| Crystal | Space group | System | Theory | Cell volume per atom [Å^3/atom] | observed |
|---|---|---|---|---|---|
| Li-Pb compound Li2Pb | Cmcm | - | MACE-MPA-0 (machine-learned potential) | 20.8 | - |
| Mg2Zn4S5Te | P3 | - | r²SCAN | 22.0 | - |
| WSi (tungsten silicide) | P4/nmm | uniaxial strain ∥ [100]: +2% | r2SCAN+SOC | 14.1 | - |
| ZrNi2Si2 (zirconium nickel silicide) | I4/mmm | uniaxial strain ∥ [001]: +0.75% | PET-OMAD-S (machine-learned potential) | 13.4 | unstrained ZrNi2Si2 (I4/mmm): volume 13.61 Å³/atom (diffraction) |